Computed values

Formula	Symmetry	experiment	Theory	Result
VFe4Co3	R-3m	-	r2SCAN	computed band gap 0.00 eV
tetragonal MgZn3O4	#115	Mg0.25Zn0.75O (alloy, wurtzite, P63mc): band gap 3.8 eV (film, 300 K, optical absorption)	HSE06	computed band gap 2.87 eV
monoclinic KMg2V4Si8O24	#10	-	r2SCAN	net magnetic moment 0.00 μB per atom
tetragonal Al2SnS4	#79	-	r²SCAN+rVV10	density 3.12 g/cm³; energy above competing phases 46 meV/atom; cohesive energy 4.33 eV/atom
orthorhombic Tl2HfO3	#62	-	r2SCAN	formation energy -2.23 eV per atom
scheelite-type lutetium orthovanadate	-	LuVO4 (I41/amd): volume 12.80 Å³/atom (298 K, diffraction)	HSE06	volume 11.4 Å³ per atom
hexagonal Ti2Sn	#194	-	r2SCAN	bulk modulus 122 GPa
cubic Y3AsS3	#221	-	r2SCAN	volume 25.0 Å³ per atom